Calculated properties

| formula | space group | system | method | remark | result | experiment |
|---|---|---|---|---|---|---|
| Sc3Au2Cu | P4/mmm | - | SevenNet-0 (machine-learned potential) | without LO-TO splitting | highest optical phonon frequency at Γ 167 cm⁻¹ | - |
| MgAg2SiTe4 | No. 121 | - | MACE-MPA-0 (machine-learned potential) | - | softest optical mode frequency at q = 0 (negative if unstable) 37.04 cm⁻¹ | - |
| KTlS | No. 11 | - | revPBE0 | - | softest optical mode frequency at q = 0 (negative if unstable) 41.28 cm⁻¹ | - |
| KNbO3 | P4mm | -4.5% uniaxial strain along [001], other dimensions held | PBEsol | doubtful: two programs disagree under PBEsol | σ_uniaxial (tensile > 0) -13.24 GPa | - |
| NiIn4Cu2 | No. 139 | - | SevenNet-0 (machine-learned potential) | - | ΔHf -0.01 eV/atom | - |
| MgZn2O3 | No. 156 | - | HSE06 | - | calculated minimum vertical band gap 2.840 eV | MgZn2O3 (alloy, P63mc): band gap 3.99 eV (film, optical transmission) |
| AsTe2 | No. 4 | - | HSE06+D3(BJ) | - | calculated band gap 0.33 eV | - |
| Li2CdGeSe2Te2 | No. 42 | +2% biaxial strain parallel to (010) | PBEsol | - | atomic volume 27.7 A^3/atom | - |
| YAuZn2Ge | No. 107 | - | HISS | - | electronic DOS in a window of about ±0.2 eV centered on the Fermi energy 0.191 states/eV per atom | - |
| NaNbO2 | No. 194 | - | PBEsol | - | G_VRH 93.30 GPa; isotropic Young's modulus in the Voigt–Reuss–Hill (VRH) scheme 232.6 GPa; second-order elastic constant C11 374.0 GPa; second-order elastic constant C12 109.2 GPa; second-order elastic constant C13 33.84 GPa | - |
| ordered TaAs0.5P0.5 | No. 26 | - | PBEsol | - | ΔHf -0.70 eV/atom | - |
| SrCaAl | No. 129 | - | r2SCAN | without LO-TO splitting | highest optical phonon frequency at Γ 206 cm⁻¹ | - |